Computed values

- Ru3Pt3Ga (P4mm): DFT-r2SCAN density 15.82 g/cm³, energy above competing phases 79 meV/atom, cohesive energy 5.73 eV/atom, states at Fermi level 0.74 per eV per atom
- ThC (thorium monocarbide) (P-62m): DFT-r2SCAN volume 18.5 Å³ per atom; vs expt.: ThC (Fm-3m): volume 24.46 Å³/atom (diffraction)